Simulation summary

RuNiAl2 [Fm-3m] by PBE -> mass density 6.921 g/cm^3, average nearest-neighbor distance 2.554 angstrom, unit cell dimension a 5.898 angstrom, average distance from the Ni site to its 8 nearest neighbors 2.554 angstrom
Be2Zn3S4Se [R3m, No. 160] by PBEsol -> atomic volume 18 A^3/atom
ZnAuAg2 [Pmm2] by PET-OMat-S (machine-learned potential) -> atomic volume 17 A^3/atom
hollandite-type MnO2, AFM, alternating (001) planes by PBE+U -> magnetization M 0.0 Bohr magnetons per atom
Pt2PdNiSi4 [Pm, No. 6], +1.5% (001) biaxial strain by MACE-MPA-0 (machine-learned potential) -> atomic volume 15 A^3/atom
GeZrO3 [Amm2, No. 38] by r²SCAN -> conduction-band effective mass 0.58 m0
4H-ZnS by PBEsol -> lowest optical phonon frequency at Γ (imaginary shown as negative) 56.89 cm⁻¹, direction-averaged optical dielectric constant 6.029, directionally averaged long-wavelength refractive index 2.455, birefringence Δn (n_e − n_o) 0.012; vs measured: ZnS (phase not stated): electronic permittivity 5.13 (single crystal, square of refractive index extrapolated to long wavelength, prism refraction); ZnS (wurtzite, P63mc): size of the birefringence 0.02; ZnS (zincblende, F-43m): refractive index 2.25 (at 10600 nm)
tetragonal SrTiO3 [I4/mcm, No. 140], +2% axial strain in the [001] direction by rigid-ion Morse (force field) (remark: doubtful) -> atomic volume 12 A^3/atom; vs measured: unstrained SrTiO3 (I4/mcm): volume 11.84 Å³/atom (diffraction)
Sn3Ge4SeTe6 [Cm], -2% biaxial strain in the (001) plane by HSE06 -> computed lowest direct bandgap 0.615 eV
SnSi5C6 [Pm, No. 6], -0.75% (001) biaxial strain by PBEsol -> conduction-band effective mass 0.29 m0
Ga2BSb3 [P3m1] by PBEsol -> mass density 5.747 g/cm^3, average nearest-neighbor distance 2.454 angstrom, unit cell dimension a 4.107 angstrom, lattice parameter c 10.20 angstrom, average distance from the B site to its 4 nearest neighbors 2.415 angstrom
MnClI, two-dimensional crystal by PBEsol (remark: not the ground state) -> max. atomic spin moment m_s 4.377 Bohr magnetons